orthorhombic K₂PdF₃Br [Amm2] by PBEsol → computed energy band gap 1.05 eV
hexagonal TaSe₂ [P6₃/mmc] by HSE06 → computed energy band gap 0.00 eV; vs lab value: band gap = 0 eV (2H, a metal, no gap)
trigonal WSeS [P3̄m1], SL with (m, n) = (4, 4) by r2SCAN-L → computed energy band gap 0.80 eV; vs lab value: WSeS (P3m1): optical gap = 1.84 eV (film, 1 layer, photoluminescence band centre)
MgHfCu4 [F-43m] by r2SCAN → computed energy band gap 0.00 eV
trigonal In₂AlP₃ [P3̄m1], -1% isotropic strain within the (0001) plane by r2SCAN → computed energy band gap 0.00 eV
Ti2WAl [Fm-3m] by rev-vdW-DF2 → computed energy band gap 0.00 eV
stannite-type Cu₂ZnSnS₄, +3% axial strain along [100] at fixed cross-section by HSE06 → computed energy band gap 1.03 eV
monoclinic Sr₂AlGeP [P2₁/m], using the Ca₂AlGeP cell parameters by LDA → computed energy band gap 0.00 eV
rhombohedral AgNaSn₂Br₆ [R3], using the AgNaSn₂Cl₆ cell parameters by SCAN+rVV10 → computed energy band gap 2.45 eV
CuAu-ordered CuAlSe₂ [P4̄m2], -0.8% strain applied along the [110] axis by LDA → computed energy band gap 1.01 eV; vs lab value: unstrained CuAlSe2 (I-42d): band gap = 2.67 eV (295 K)
rhombohedral Ag₂InGaO₄ [R3̄m], SL with (m, n) = (1, 1) by HSE06 → computed energy band gap 1.72 eV
trigonal Mg₅CdO₆ [P3̄m1] by DD-r2SCANH → computed energy band gap 5.62 eV